DFT results

r2SCAN run on (010) orthorhombic CuAlS2 surface in Pna2_1 finished: valence band maximum below the vacuum level = 5.71 eV
r2SCAN+rVV10 run on (11-20) rhombohedral ZnGe2Se surface in R3m finished: valence band maximum below the vacuum level = 5.11 eV
r2SCAN+rVV10 run on (116) tetragonal Zn2SnP2Te surface in I-4m2 finished: valence band maximum below the vacuum level = 5.41 eV
r2SCAN+rVV10 run on (001) monoclinic MgIrSbS3 surface in P2_1 finished: valence band maximum below the vacuum level = 5.14 eV
r2SCAN run on (001) tetragonal RbSrSb surface in P4/nmm finished: valence band maximum below the vacuum level = 2.62 eV
r2SCAN+rVV10 run on (110) tetragonal SrTe3O8 surface in P4_2/m finished: valence band maximum below the vacuum level = 5.10 eV
r2SCAN run on (001) orthorhombic KPbSb surface in Pnma finished: valence band maximum below the vacuum level = 2.97 eV
r2SCAN+rVV10 run on (10-10) hexagonal Li2O2 surface in P6_3/mmc finished: valence band maximum below the vacuum level = 3.60 eV
r2SCAN+rVV10 run on (100) orthorhombic MgHg2Se3 surface in Cmc2_1 finished: valence band maximum below the vacuum level = 6.02 eV
r2SCAN run on (0001) trigonal NaYCd2S4 surface in P-3m1 finished: valence band maximum below the vacuum level = 3.57 eV
r2SCAN+rVV10 run on (110) orthorhombic ZnIn2SnN4 surface in Pmn2_1 finished: valence band maximum below the vacuum level = 5.54 eV
r2SCAN+rVV10 run on ZrSeS2 in P21/m, (001) surface finished: valence band maximum below the vacuum level = 5.94 eV
r2SCAN run on (11-20) rhombohedral NaY2RuIrH12 surface in R3m finished: valence band maximum below the vacuum level = 5.07 eV
r2SCAN+rVV10 run on (001) orthorhombic MgSb2S4 surface in Pnma finished: valence band maximum below the vacuum level = 6.12 eV
r2SCAN run on (10-10) trigonal LiCu2Si3P3S3 surface in P31m finished: valence band maximum below the vacuum level = 5.23 eV
r2SCAN run on PmCu2BS4 in I-42m, (001) surface (remark: 4f levels left out) finished: valence band maximum below the vacuum level = 5.24 eV
r2SCAN run on (100) monoclinic CdV4O11 surface in C2/m finished: valence band maximum below the vacuum level = 8.79 eV
r2SCAN run on (131) monoclinic KNa2Pb3Mg3In3Se12 surface in P2/m finished: valence band maximum below the vacuum level = 4.98 eV
r2SCAN run on (001) orthorhombic TiO2 surface in Pmmn finished: valence band maximum below the vacuum level = 8.69 eV; vs expt.: TiO2 (P42/mnm): ionisation energy 7.36 eV (single crystal, (001) face, photoelectron spectroscopy)
r2SCAN run on NaSc2AsS2 in R-3m, (01-18) surface finished: valence band maximum below the vacuum level = 4.16 eV
r2SCAN run on InAlF4 in Pnma, (010) surface finished: valence band maximum below the vacuum level = 4.68 eV
r2SCAN+U run on NiSiTeO6 in P312, (0001) surface finished: valence band maximum below the vacuum level = 6.99 eV
r2SCAN run on (110) tetragonal Ca6CBi2 surface in P4/mmm finished: valence band maximum below the vacuum level = 2.21 eV
r2SCAN run on (010) orthorhombic PbZnO2 surface in Pbca finished: valence band maximum below the vacuum level = 4.05 eV
r2SCAN+rVV10 run on (101) orthorhombic CaZnNI surface in Pbca finished: valence band maximum below the vacuum level = 4.21 eV
r2SCAN+rVV10 run on (0001) trigonal Tl2SrTe2 surface in P-3m1 finished: valence band maximum below the vacuum level = 4.04 eV
r2SCAN+rVV10 run on (001) monoclinic ScSb3Te6 surface in C2/m finished: valence band maximum below the vacuum level = 4.97 eV
r2SCAN run on (31-1) monoclinic Ca2Ti3O8 surface in C2/m finished: valence band maximum below the vacuum level = 6.91 eV
r2SCAN+U run on KCoMn2O6 in Cmcm, (001) surface finished: valence band maximum below the vacuum level = 3.66 eV
r2SCAN run on (01-11) trigonal CaNb2O6 surface in P-3 finished: valence band maximum below the vacuum level = 7.52 eV
r2SCAN run on (010) orthorhombic AlSn2Ge2TaO12 surface in Cmm2 finished: valence band maximum below the vacuum level = 7.50 eV
r2SCAN run on (11-1) monoclinic Sr3Ca2Ge2N6 surface in C2/c finished: valence band maximum below the vacuum level = 2.67 eV